formula & symmetry & case & experiment & functional & remark & calculated E_g^dir [eV] \\
\hline
Na2Ti6O13 & No. 12 & structure from r2SCAN relaxation & band gap = 3.5 eV (powder) & DD-r²SCANH & - & 5.33 \\
KAg2PS4 & I-42m & on the r2SCAN structure & - & r²SCANh & - & 2.71 \\
SrTa2O6 & No. 62 & structure from r2SCAN relaxation & band gap = 4.4 eV (orthorhombic) & DFT-HSE06 & - & 4.86 \\
Bi3(TeO6)(BO3) & No. 173 & - & - & B3LYP & - & 4.62 \\
monoclinic CsH2PO4 & No. 11 & - & - & r²SCANh & - & 6.99 \\
dolomite CaMg(CO3)2 & No. 148 & - & - & DFT-PBE & - & 5.48 \\
sodalite-type Ca4Al6WO16 & No. 217 & - & - & r²SCAN0 & - & 6.55 \\
rock-salt CaO & Fm-3m & on the r2SCAN structure & smallest direct gap = 7.08 eV (assigned to Γ though others put the least direct gap at X, at an unstated temperature) & evGW0 & - & 7.28 \\
zinc-blende CdS & - & - & band gap = 2.4 eV (sphalerite) & revPBE+D3 & - & 1.28 \\
orthorhombic ZnSb & No. 61 & structure from r2SCAN relaxation & - & DD-r²SCANH & - & 0.83 \\
tetragonal TlS & No. 140 & cell and ions relaxed in r2SCAN+rVV10 & TlS (α-NaFeO2 type, R-3m): optical gap = 1.0 eV (normal conditions, approximate, optical absorption) & G0W0 from r²SCAN & - & 1.83 \\
1T-ZrS2 & P-3m1 & on the r2SCAN+rVV10 structure & - & QSGW & - & 2.86 \\
CaMn2O4 & No. 57 & - & - & B3LYP & - & 4.18 \\
rock-salt BaS & No. 225 & cell and ions relaxed in r2SCAN+rVV10 & smallest direct gap = 3.94 eV (NaCl type, single crystal, 2 K, direct gap at X point) & TASK & - & 3.80 \\
CsCl-type TlCl & - & cell and ions relaxed in r2SCAN+rVV10 & smallest direct gap = 3.42 eV & G0W0 from PBE & - & 3.32 \\
B2 TlBr & - & - & smallest direct gap = 3.05 eV (optical) & DFT-r2SCAN & - & 2.33 \\
1T-SnSe2 & No. 164 & - & smallest direct gap = 1.62 eV (optical measurement) & optB86b-vdW & - & 0.76 \\
ScSI & No. 59 & cell and ions relaxed in r2SCAN+rVV10 & - & mTASK & - & 2.81 \\
Fe2BP3O12 & P63/m & on the r2SCAN+U structure & - & B3LYP & - & 4.10 \\
RbSb & No. 19 & cell and ions relaxed in r2SCAN+rVV10 & band gap = 0.88 eV & PBE0 & - & 1.76 \\
pyrochlore Cd2Re2O7 & - & - & - & B3LYP & - & 1.01 \\
α-MnS & - & - & - & DFT-r2SCAN & - & 2.15 \\
Ba3V2O8 & No. 166 & - & optical gap = 4.0 eV (rhombohedral, fundamental absorption boundary, optical absorption) & HSEsol & - & 5.68 \\
CaAlSiN3 & Cc & on the r2SCAN structure & CaAlSiN3 (orthorhombic, Cmc21): band gap = 4.91 eV & HISS & - & 5.47 \\
tetragonal Pb3O4 & - & structure from r2SCAN relaxation & - & HSE06 with spin-orbit coupling & - & 2.08 \\
KBH4 & No. 137 & - & - & revPBE & - & 6.33 \\
Tl4Nb2S11 & P-1 & on the r2SCAN+rVV10 structure & - & r²SCANh & - & 1.90 \\
HT-LiCoO2 & - & lattice parameters and atomic positions from r2SCAN+U & - & G0W0 from r²SCAN & - & 2.96 \\
Rb(H2SeO3)(HSeO3) & P212121 & on the r2SCAN structure & optical gap = 4.84 eV (single crystal, 293 K, optical absorption edge) & PBE0 & - & 6.48 \\
alpha-Ag3VO4 & - & structure from r2SCAN relaxation & - & HSE06 with spin-orbit coupling & - & 2.43 \\
Er3Al5O12 garnet & - & - & - & DFT-HSE06 & 4f levels left out & 6.46 \\
Pb4(BO3)2(SO4) & No. 14 & structure from r2SCAN relaxation & band gap = 4.03 eV (monoclinic) & G0W0 from r²SCAN & - & 5.15 \\